tungsten dioxide (WO2), P_O in a sheet, P doping level: 4.17%; PBE (remark: doubtful); work function: 6.42 eV
MgSn3O4 (I4mm); r2SCAN+D3(BJ); me*: 0.32 m_0
GaBP2 (P3m1), (11-20) surface, 7.0 Å film; LDA; conduction band minimum below the vacuum level: 4.50 eV
AgO (P42/mmc); r2SCAN; cell length a: 3.235 angstrom; cell parameter along the c axis: 5.549 angstrom
HfTa2C3 (I4/mmm), neutral Hf-on-Ta antisite, 30-atom cell; PBE; mean density of states in a window of roughly ±0.4 eV centred on EF: 0.275 states/eV per atom
thorium digermanide (ThGe2) (I4_1/amd), (110) face, d_slab = 5.7 Å; PBEsol; mean density of states in a window of roughly ±0.2 eV centred on EF: 0.618 states/eV per atom
hexagonal zirconium ruthenium phosphide; MS2; mean density of states in a window of roughly ±0.4 eV centred on EF: 0.489 states/eV per atom
CdTeMoO6 (P-42_1m); PBE+D3(BJ); theoretical largest gap near EF: 3.065 eV; theoretical occupied-unoccupied gap: 3.065 eV [observed: band gap 3.59 eV (tetragonal)]
zirconium cobalt hydride (ZrCoH3) (Cmcm); PET-OMat-S (machine-learned potential); mean atomic volume: 7.9 Å^3/atom
TiVS4 (P2/m), 2D sheet, 1 ML; MACE-MPA-0 (machine-learned potential) (remark: doubtful: it includes the strain energy of another functional's geometry); formation energy from the elements: -1.05 eV atom⁻¹
ordered Mg0.5Cd0.5Se (P3m1), H_i^{0}, vs. pure elements, 36 atoms/cell; r2SCAN+D3(BJ)-ATM (remark: doubtful: it includes the strain energy of another functional's geometry); defect formation energy: 2.18 eV
TiMoS4 (Cm), 2D sheet, 1 ML; PBE+D3(BJ); mean NN distance: 2.403 angstrom; z_max − z_min of the atomic positions: 3.091 angstrom; cell length a: 3.199 angstrom; cell parameter along the b axis: 5.634 angstrom
marcasite-type ruthenium diantimonide(100) surface (Pnnm), d_slab = 12.0 Å; revPBE; work function: 4.50 eV
elpasolite-type Cs2AgInF6(110) surface, d_slab = 12.7 Å; PBEsol; surface energy γ: 0.30 J/m^2
zinc blende Si0.5Ge0.5; PW91; theoretical E_gap: 0.62 eV [observed: Si0.5Ge0.5 (alloy, amorphous): optical gap 1.45 eV (film, hydrogenated a-Si,Ge:H, about 50 at.% Ge, glow discharge, Tauc plot)]
Mo (Im-3m); r2SCAN+D3(BJ)-ATM+SOC; mean density of states in a window of roughly ±0.2 eV centred on EF: 0.558 states/eV per atom; avg. Fermi velocity vF: 8.418 10⁵ m/s
Ta8BC3 (P422); MACE-MPA-0 (machine-learned potential); Voigt–Reuss–Hill shear modulus: 107.1 GPa; Hill Young's modulus EH: 283.4 GPa; largest normal-mode wavenumber at the simulation cell's Brillouin-zone center: 483.9 cm⁻¹; ΔE_mix vs. I4/mcm Ta2B and I4/mcm Ta2C: 21.53 meV atom⁻¹; Poisson's ratio νH in the Hill approximation: 0.323; polycrystalline longitudinal elastic wave velocity vl: 5.114 km/s
Rb2SnBr3Cl3 (Fmm2), Cl_i^{0}, vs. pure elements, 36 atoms/cell; r2SCAN+rVV10 (remark: doubtful: it includes the strain energy of another functional's geometry); defect formation energy: 1.69 eV
ordered FeS0.5Te0.25Se0.25, 2D sheet; PBE (remark: doubtful); mean density of states in a window of roughly ±0.4 eV centred on EF: 0.687 states/eV per atom
ScAl3O6 (R3), V_Al^{0} (site 2 of 3), vs. pure elements, 40 atoms/cell; MACE-MPA-0 (machine-learned potential); defect formation energy: 10.98 eV
AgCuO (Cmme), neutral Cu-on-Ag antisite, 24-atom cell, from the pure elements; PBE; defect formation energy: -0.32 eV
omega-Zr (P6/mmm); r2SCAN; mean density of states in a window of roughly ±0.2 eV centred on EF: 0.872 states/eV per atom; avg. Fermi velocity vF: 3.461 10⁵ m/s
beta-beryllia; HSEsol; theoretical lowest direct bandgap: 8.989 eV [observed: BeO (P63mc): band gap 10.5 eV]
Ti2Pt2GeSi (Pmn21); r2SCAN (remark: doubtful: the average over energy may be far from the value at the Fermi level itself, and can even change the other way); mean density of states in a window of roughly ±0.4 eV centred on EF: 0.388 states/eV per atom
CdHgZnS3 (Cm), Cl substituting for S (next to 3 Cd and 1 Hg), 1 in 18; r2SCAN+D3(BJ)-ATM; theoretical largest gap near EF: 1.076 eV; theoretical occupied-unoccupied gap: 0.000 eV
antimony sulfide (Sb2S3) (R-3m), V_S^{0} (6-fold site), supercell of 35 atoms, under sulfur-rich conditions; MACE-MPA-0 (machine-learned potential) (remark: doubtful: it includes the strain energy of another functional's geometry); defect formation energy: 1.01 eV
BaTiO3 (Pm), under -1% of biaxial strain in the (001) plane; PBEsol; cell length a: 3.928 angstrom; cell parameter along the b axis: 3.928 angstrom; cell parameter along the c axis: 4.129 angstrom
Ni2SbPS6 (P31m), sheet, 1 layer; HSE06; magnetic moment: 0.20 μB per atom
In2GaAs3(100) surface (I-4m2), d_slab = 4.2 Å; PBE; E_vac − E_VBM: 5.02 eV
HfSiO4 (I41md); PBEsol; direction-averaged hole mass mh (harmonic mean): 1.745 m_0
CuBiSCl2 (Cmcm), (100) surface, 6.0 Å film; r2SCAN+D3(BJ); conduction band minimum below the vacuum level: 4.50 eV
NaBaP (P-62m); MACE-MPA-0+D3(BJ) (machine-learned potential); mean atomic volume: 27.4 Å^3/atom [observed: volume 28.37 Å³/atom (diffraction)]